Simulation summary

Within HSE06, YLaSi₂ in Pmc2₁ is found to have a cell volume per atom of 24 A^3/atom. Within PBEsol, Co₃Al₂Ge₂ in Immm (remark: without LO-TO splitting) is found to have a highest Γ-point phonon frequency of 389 cm-1. Within HSE06, Heusler MnCo₂Ge (at a pressure of 2.5 GPa) is found to have an electronic density of states near the Fermi level (within about 0.2 eV) of 0.396 states/eV per atom, a spin polarization near the Fermi level of -15.25 % and a highest spin magnetic moment among all atomic sites of 3.612 μ_B. When MnCo2Ge (Fm-3m) at ambient pressure is measured, the ordered moment is 3.25 μB (for Mn, XMCD). Within revTPSS, Rb₃OI in Pm3̄m is found to have a me* of 0.31 m₀.